r2SCAN predicts that fergusonite LuTaO₄ [C2/c] has a total (electronic + ionic) dielectric constant of 19. In the lab, LuTaO4 (M'-type fergusonite, P2/a, P2/c) shows a static permittivity of 16.2 (ceramic, 300 K, infrared reflectivity fit).

HSE06 gives WNb₂C₂Si [P6₃/mmc] a bulk elastic modulus of 265 GPa.

vdW-DF-cx predicts that Hg4Se3S [Amm2] has a volume per atom of 30 Å³ per atom.

r2SCAN gives Sc₂AlN₃ [I4/mmm] (remark: without LO-TO splitting) a highest phonon wavenumber at q = 0 (without LO–TO splitting) of 740 cm^-1.

r2SCAN predicts that Ta4Rh3 [P6/mmm] has a D(E) averaged from about 0.2 eV below to about 0.2 eV above E_F of 0.689 states/eV per atom.

r2SCAN gives Cu3Au-type MnNi₃ (+1% uniaxial strain along [110]) a volume per atom of 11 Å³ per atom. Experimentally, unstrained MnNi3 (Pm-3m) has a volume of 11.60 Å³/atom (diffraction).

HSE06 gives NiAuIn [Imma] (remark: doubtful: it includes the strain energy of another functional's geometry) an E_form of -0.1 eV atom⁻¹.

HSE06+D3(BJ) predicts that Ga₂IClBr₄ [P1] has a softest optical mode frequency at q = 0 (negative if unstable) of 59.03 cm^-1.

LDA gives Na₂ZnO₂ [I4/mmm] a softest optical mode frequency at q = 0 (negative if unstable) of 112.0 cm^-1.

vdW-DF gives ScIr₂Ga₂ [I4/mmm] an E_form of -0.5 eV atom⁻¹.

PBEsol predicts that Be₂PbZnTe₄ [P3m1] has a volume per atom of 28 Å³ per atom.

PBEsol predicts that Ir₃PtCu₄ [P4/mmm] has a softest optical mode frequency at q = 0 (negative if unstable) of 52.29 cm^-1, a phonon-limited basal-plane resistivity at 300 K of 16.16 μΩ-cm, a phonon-limited resistivity along the c axis at 300 K of 29.64 μΩ-cm, an EPC constant λ of 0.585 and a 300 K electron mean free path of 3.503 nm.

PBEsol gives CdHgS₂ [P3m1] (remark: without LO-TO splitting) a highest phonon wavenumber at q = 0 (without LO–TO splitting) of 291 cm^-1.

PBEsol+D3(BJ) predicts that InGaSe₂ [P3m1] (at 1.5 GPa) has a volume per atom of 24 Å³ per atom.

r2SCAN predicts that Hf₃ZnAl₃Si₂ [P6̄2m] has a D_calc of 8.317 g/cc, a mean nearest-neighbour distance of 2.600 Å, a unit-cell edge length a of 6.755 Å, a c-axis lattice parameter of 3.728 Å and a ⟨d_NN⟩ (Hf site, 11-fold coordination) of 2.895 Å.

MACE-MPA-0+D3(BJ) (machine-learned potential) gives ilmenite-type CaSnO₃ a volume per atom of 14 Å³ per atom. As measured, it has a volume of 13.29 Å³/atom (diffraction).